First-principles data

Compound  Symmetry  System  Theory  Remark  Result  experiment
rhombohedral AlB4P3As2  R3m, #160  -  HSE12s  -  computed maximum gap around the Fermi energy 0.870 eV; computed HOMO-LUMO gap 0.870 eV  -
α-cristobalite GeO2  P41212  -  HSE06  -  computed maximum gap around the Fermi energy 5.332 eV; computed HOMO-LUMO gap 5.332 eV  GeO2 (rutile, P42/mnm): band gap = 4.68 eV (10 K, optical absorption)
ZnMo2O7  P21  W substituting for Mo (site 1 of 2), 12.5% W  HSE06  doubtful: differences from other cells or methods may come from unequal k-meshes, smearings or other settings  computed maximum gap around the Fermi energy 5.435 eV; computed HOMO-LUMO gap 5.435 eV  -
chalcopyrite AlCuSe2  -  point defect Zn_Cu, 1 out of 10  HSE06  -  computed maximum gap around the Fermi energy 2.061 eV; computed HOMO-LUMO gap 0.000 eV  undoped AlCuSe2 (chalcopyrite, I-42d): band gap = 2.7 eV (direct)
trigonal magnesium cadmium zinc selenide (MgCdZnSe3)  P3m1, #156  -  LDA  -  computed maximum gap around the Fermi energy 0.778 eV; computed HOMO-LUMO gap 0.778 eV  -
K2Bi8Se13  P-1  As substituting for Bi (site 2 of 4), 1 in 16  LC-ωPBE  -  computed maximum gap around the Fermi energy 5.543 eV; computed HOMO-LUMO gap 5.543 eV  undoped K2Bi8Se13 (β, P21/m): optical gap = 0.54 eV (approximate value, optical)
triclinic strontium magnesium antimonide (Sr2Mg2Sb3)  P-1, #2  point defect Vac_Mg⁰ (site 2 of 2), calculated in a cell of 28 atoms  HSE06  -  computed maximum gap around the Fermi energy 0.770 eV; computed HOMO-LUMO gap 0.000 eV  -
post-perovskite MgGeO3  -  -  r2SCAN  -  computed maximum gap around the Fermi energy 3.675 eV; computed HOMO-LUMO gap 3.675 eV  MgGeO3 (Pbca): optical gap = 5.68 eV (polycrystal, 295 K, diffuse reflectance)
Mg3Zn3S4Se2  Cm  neutral Zn vacancy (site 2 of 3), 36-atom cell  HSE06  -  computed maximum gap around the Fermi energy 2.227 eV; computed HOMO-LUMO gap 2.227 eV  -
orthorhombic GaMg2PN4  Pmn21, #31  -  HSE06  -  computed maximum gap around the Fermi energy 4.050 eV; computed HOMO-LUMO gap 4.050 eV  -
tetragonal Ga3InP2Sb2  P-4m2, #115  point defect Si_Ga (next to 4 Sb), 1 out of 12  HSE06  -  computed maximum gap around the Fermi energy 0.630 eV; computed HOMO-LUMO gap 0.000 eV  -
diamond cubic Si  Fd-3m  -  TPSS  -  computed maximum gap around the Fermi energy 0.651 eV; computed HOMO-LUMO gap 0.651 eV  band gap = 1.12 eV (diamond cubic, 300 K, absorptance spectroscopy with Tauc analysis)
triclinic Ga3In5Se7S  P1, #1  point defect In_i⁰, calculated in a cell of 32 atoms  HSE06+D3(BJ)  -  computed maximum gap around the Fermi energy 1.151 eV; computed HOMO-LUMO gap 0.000 eV  -
Rb2CdNiF6  Fm-3m  In substituting for Ni, 1 in 4  HSE06  not the ground state; doubtful: the moment doesn't fit the electron count, so bands are partly filled on this k-mesh  computed maximum gap around the Fermi energy 4.639 eV; computed HOMO-LUMO gap 0.000 eV; M_tot per cell 5.754 μB; largest local magnetic moment (spin contribution) 1.769 μB  -
triclinic Rb2Sb2SSe3  P1, #1  -  r2SCAN0  -  computed maximum gap around the Fermi energy 3.007 eV; computed HOMO-LUMO gap 3.007 eV  -
MgCdSTe  Pmm2  neutral Cd vacancy, 32-atom cell  DSH  -  computed maximum gap around the Fermi energy 2.123 eV; computed HOMO-LUMO gap 2.123 eV  -
GeBiSbTe4  -  point defect Pb_Bi in a sheet, 1 out of 4  r2SCAN  -  computed maximum gap around the Fermi energy 0.954 eV; computed HOMO-LUMO gap 0.000 eV  -
tetragonal Pb2MgS2Se  I4/mmm, #139  point defect Sb_Se, 1 out of 5  DD-RSH-CAM  doubtful: the run may have ended in a false, metastable or unconverged electronic or spin state  computed maximum gap around the Fermi energy 0.964 eV; M_tot per cell 0.250 μB; largest local magnetic moment (spin contribution) 0.084 μB  -
cubic Nb3Sb2Te5  I-43m, #217  -  CAM-B3LYP  doubtful: the step to a band edge, which was taken from another method's bands, may not hold here  computed maximum gap around the Fermi energy 3.604 eV; computed HOMO-LUMO gap 3.604 eV  -
triclinic Au2SeCl2  P-1, #2  point defect Bi_Se, 25% Bi-doped  r2SCAN+D3(BJ)-ATM  -  computed maximum gap around the Fermi energy 0.414 eV; computed HOMO-LUMO gap 0.000 eV  -
trigonal indium gallium telluride (InGaTe2)  P3m1, #156  point defect Tl_In (site 1 of 4), 8.33% Tl-doped  optB88-vdW  -  computed maximum gap around the Fermi energy 0.241 eV; computed HOMO-LUMO gap 0.241 eV  -
monoclinic ZnNaSO4F  C2/c, #15  -  SCAN  -  computed maximum gap around the Fermi energy 5.116 eV; computed HOMO-LUMO gap 5.116 eV  -
monoclinic barium titanium oxide (BaTiO3)  P21/m, #11  point defect Sc_Ba, 1 out of 6  r2SCAN  -  computed maximum gap around the Fermi energy 3.802 eV; computed HOMO-LUMO gap 0.514 eV  undoped BaTiO3 (perovskite, P4mm): band gap = 3.3 eV (approximate)
β-Ge3N4  P63/m  -  HSE06  -  computed maximum gap around the Fermi energy 3.728 eV; computed HOMO-LUMO gap 3.728 eV  -